* trigonal barium silicide in P-3m1, uniaxial ε_[0001] = +2.4%, ε⊥ = 0: rSCAN calculated band gap 0.0 eV; vs experimental value: unstrained BaSi2 (Pnma): band gap = 1.24 eV (diffuse reflectance)
* tetragonal WPtNi in P4/nmm: hybrid DFT (HSE06) calculated band gap 0.0 eV
* hexagonal AgZr4InC2 in P-6m2: hybrid DFT (HSE06) calculated band gap 0.0 eV
* rhombohedral BeZn3Te4 in R3m, shear strain of +2.25% between the [1-100] and [0001] directions: SCAN calculated band gap 1.9 eV
* Pt (platinum), ε_[111] = +2%, uniaxial: r2SCAN+rVV10 calculated band gap 0.0 eV; vs experimental value: unstrained Pt (Fm-3m): band gap = 0 eV (a metal, no gap)
* rhombohedral CsLaTeSe in R3m: DFT-LDA calculated band gap 1.7 eV
* CaO in P42/mnm: GW (G₀W₀@HSE06) calculated band gap 5.1 eV; vs experimental value: CaO (Fm-3m): band gap = 7.0 eV
* orthorhombic TaZrMo2P4 in Pmm2, keeping the TaNbMo2P4 lattice: hybrid DFT (HSE06) calculated band gap 0.0 eV
* BaY3Al8 in P3m1: rev-vdW-DF2 calculated band gap 0.0 eV
* orthorhombic Ti2NbAl5 in Pmmm: DFT (PBEsol) calculated band gap 0.0 eV
* monoclinic Ir2P2TeS in P2_1: hybrid DFT (HSE06) calculated band gap 1.8 eV
* rhombohedral Sc4Al3N7 in R3m: hybrid DFT (HSE06) calculated band gap 1.3 eV
* tetragonal BaNi2Ge2O7 in I4/mmm: HISS (remark: not the ground state) calculated band gap 3.0 eV
* tetragonal YVSe4 in I4_1/a: hybrid DFT (HSE06) calculated band gap 0.9 eV
* orthorhombic Rb2Na2HfTe4 in C222, keeping the Cs2Na2HfTe4 lattice: GW (G₀W₀@r2SCAN) calculated band gap 3.7 eV
* tetragonal ordered Sr0.5Ca0.5O in I4_1/amd: DFT-LDA calculated band gap 3.3 eV
* monoclinic Cu3TaSe2STe in Cm: RS-DDH calculated band gap 2.3 eV
* tetragonal perovskite lead titanium oxide, +4.5% equibiaxial strain in (110): DFT (r2SCAN) calculated band gap 2.1 eV
* rhombohedral AuGaO2 in R-3m, at a pressure of 10 GPa: DFT (r2SCAN) calculated band gap 0.3 eV
* monoclinic La2Y2PSbBi2 in P2/m, -2.4% equibiaxial strain in (100): hybrid DFT (HSE06) calculated band gap 0.0 eV
* rhombohedral ordered Hg0.25Zn0.75Se in R3m: DD-RSH-CAM calculated band gap 1.5 eV
* gamma-indium(II) selenide in R3m, shear strain of +4.5% between the [1-100] and [0001] directions: HSE06+D3 calculated band gap 1.2 eV; vs experimental value: unstrained InSe (rhombohedral, R3m): band gap = 1.32 eV (indirect)
* Ruddlesden-Popper Ba2SnO4 in I4/mmm, -0.5% uniaxial strain along [001]: hybrid DFT (HSE06) calculated band gap 4.4 eV
* monoclinic InCl3 (indium trichloride) in C2/m: r2SCAN+D4 calculated band gap 4.1 eV
* orthorhombic TiTaWMo in Cmm2: r2SCAN+SOC calculated band gap 0.0 eV
* tetragonal Co2NiZnN in P4/mmm: DFT-LDA calculated band gap 0.0 eV
* triclinic CaGe2O5, +2% equibiaxial strain in (100): hybrid DFT (HSE06) calculated band gap 4.2 eV
* tetragonal ordered Cd0.25Zn0.75Se in P-4m2, +0.75% equibiaxial strain in (110): hybrid DFT (HSE06) calculated band gap 1.9 eV; vs experimental value: Cd0.25Zn0.75Se (alloy, F-43m): band gap = 2.46 eV (film, 15 K, photoluminescence)
* W3Te4 in P63/m, +3% uniaxial strain along [1-100]: SOGGA calculated band gap 0.0 eV
* HfZn3 in P4/mmm: HSEsol+SOC calculated band gap 0.0 eV
* trigonal WTa3Se4Te4 in P3m1: r2SCAN+rVV10 calculated band gap 0.0 eV
* trigonal CaScPt2Ga2 in P-3m1: hybrid DFT (HSE06) calculated band gap 0.0 eV